gersdorffite-P213 (NiAsS): theory against experiment

Lattice constant a
- measured: 5.693 Å (gersdorffite, 299 K, X-ray diffraction)
- calculated, DFT (PBEsol): 5.611 Å
- calculated, r2SCAN meta-GGA: 5.674 Å

Density
- measured: 5.964 g/cm³ (gersdorffite, 299 K, X-ray diffraction)
- measured: 5.9 g/cm³ (gersdorffite, average for mineral)
- measured: 5.98 g/cm³ (gersdorffite)
- calculated, DFT (PBEsol): 6.229 g/cm³
- calculated, r2SCAN meta-GGA: 6.02 g/cm³
- calculated, DFT (PBE): 5.93 g/cm³

Volume
- measured: 15.34 Å³/atom (diffraction)
- measured: 15.28 Å³/atom (diffraction)
- calculated, DFT (PBE): 15.46 Å³/atom
- calculated, DFT (PBEsol): 14.72 Å³/atom
- calculated, r2SCAN meta-GGA: 15.24 Å³/atom
- calculated, PET-OMAD-S (machine-learned potential): 14.76 Å³/atom
- calculated, DFT-LDA: 14.35 Å³/atom